Simulation summary

| Crystal | Symmetry | Case | Functional | Remark | Result | experiment |
|---|---|---|---|---|---|---|
| monoclinic RuLi₂O₃ | C2/m, no. 12 | C2 ordered phase, 50% dissimilar pairs | r2SCAN | - | mean atomic volume 8.5 Å³ per atom | - |
| monoclinic NbTaO₅ | Pm, no. 6 | +2.4% (001) biaxial strain, out-of-plane dimension fixed | HSE06 | - | theoretical minimum direct band gap 3.315 eV | - |
| CaHfN2 | Pmmn | - | PBEsol | doubtful | m_e* 0.33 mₑ | - |
| rhombohedral WO₃ | R3̄c, no. 167 | cell parameters taken from TeO₃ | PET-MAD-S 1.6 (machine-learned potential) | - | single-crystal elastic constant C44 116.6 GPa; Poisson's ratio ν_H in the Hill approximation 0.117; longitudinal sound speed in the polycrystalline material 4.948 km s⁻¹; polycrystalline transverse sound velocity 3.258 km s⁻¹; Debye temperature (elastic) 469.8 K | unstrained WO3 (phase not stated): Debye temperature = 380 K (1 to 55 K, calorimetric, heat capacity) |
| trigonal Sn₂NiAuCu | P3m1, no. 156 | - | HISS | - | softest optical mode frequency at q = 0 (negative if unstable) 63.20 cm⁻¹ | - |
| RbLiGeF6 | P312 | - | BLYP | - | mean atomic volume 16.8 Å³ per atom | - |
| monoclinic GaIn₃P₃Sb | Cm, no. 8 | +3% [010] uniaxial strain, lateral dimensions fixed | r2SCAN | doubtful: the gap is so narrow that the bands may be crossed or inverted | theoretical band gap 0.03 eV | - |
| trigonal CdSbAs | P3m1, no. 156 | - | LDA | - | near-Fermi-level density of states (DOS, window half-width ≈ 0.2 eV) 0.365 states/eV per atom; VRH shear modulus G 30.41 GPa; Hill Young's modulus E_H 79.84 GPa; single-crystal elastic constant C11 113.6 GPa; single-crystal elastic constant C12 38.75 GPa; single-crystal elastic constant C13 60.42 GPa | - |
| tetragonal Pd₂GdP₂ | I4/mmm, no. 139 | cell parameters taken from GdNi₂P₂ | HSE06 | - | near-Fermi-level density of states (DOS, window half-width ≈ 0.2 eV) 0.175 states/eV per atom; spin polarisation in the vicinity of the Fermi level 1.82 %; maximum site-projected spin moment 6.879 Bohr magnetons | - |
| rhombohedral YLuAsSb | R3m, no. 160 | cell parameters taken from LaYAsSb | HISS | - | near-Fermi-level density of states (DOS, window half-width ≈ 0.2 eV) 0.044 states/eV per atom | - |
| fcc Al | - | - | HSE06 | - | K_0 82 GPa | bulk modulus = 70 GPa (approximate) |
| rhombohedral MgIr₂Sc₄ | R3̄m, no. 166 | cell parameters taken from Sc₄Ir₂Zn | N12 | - | near-Fermi-level density of states (DOS, window half-width ≈ 0.2 eV) 0.854 states/eV per atom | - |
| tetragonal ordered TiIn₀.₅Ga₀.₅ | P4/mmm, no. 123 | - | vdW-DF2 | - | single-crystal elastic constant C13 57.60 GPa; single-crystal elastic constant C33 142.2 GPa; single-crystal elastic constant C44 60.19 GPa; Poisson's ratio ν_H in the Hill approximation 0.271; longitudinal sound speed in the polycrystalline material 4.891 km s⁻¹; polycrystalline transverse sound velocity 2.740 km s⁻¹ | - |
| monoclinic Al₂CaO₄ | P2₁/m, no. 11 | - | r2SCAN | - | mean atomic volume 10.3 Å³ per atom | Al2CaO4 (P21/c): volume = 12.73 Å³/atom (diffraction) |
| tetragonal SnCd₂La₅ | I4/mcm, no. 140 | (001)-plane biaxial strain: -3.6% | PET-OMat-S (machine-learned potential) | - | mean atomic volume 32.5 Å³ per atom | - |
| orthorhombic Ga₄BPAs₄ | Imm2, no. 44 | +2% (100) biaxial strain, out-of-plane dimension fixed | r2SCAN | - | strain energy per atom 10.32 meV/atom; mean in-plane stress σ_∥ (positive = tensile) 3.901 GPa | - |